- RbKAuAs (space group P2₁/m), -2.25% biaxial strain in the (010) plane: optB88-vdW volume 30.7 Å³ per atom
- Zn₃SSe₂ (space group P3m1): PET-OMAD-S (machine-learned potential) volume 21.3 Å³ per atom
- SbTe₃Se₂ (space group Pm): PET-OMAD-S (machine-learned potential) volume 28.1 Å³ per atom
- TiTa (space group Imma): HSE volume 17.6 Å³ per atom
- SrLi₄P₂ (space group R3̄m): PET-MAD-S 1.6 (machine-learned potential) volume 17.9 Å³ per atom
- B₃P₂N (space group P3m1): r2SCAN+SOC volume 9.8 Å³ per atom
- BaAsH (space group R3m): PET-MAD-S 1.6 (machine-learned potential) volume 26.0 Å³ per atom
- ordered ZnS₀.₆Se₀.₄ (space group R3̄m): WC volume 16.7 Å³ per atom
- KCdIrH6 (space group F-43m): r²SCAN volume 10.7 Å³ per atom
- zinc-blende MgSe (space group F4̄3m), -0.75% biaxial strain in the (110) plane: PET-MAD-S 1.6 (machine-learned potential) volume 26.2 Å³ per atom
- Ag₂PbSnCl₆ (space group R3): DFT-LDA volume 25.0 Å³ per atom
- Heusler MnFe₂Si, -1.5% uniaxial strain along [001]: GGA-PBEsol volume 10.5 Å³ per atom [expt.: unstrained MnFe2Si (Fm-3m): volume 10.92 Å³/atom (diffraction)]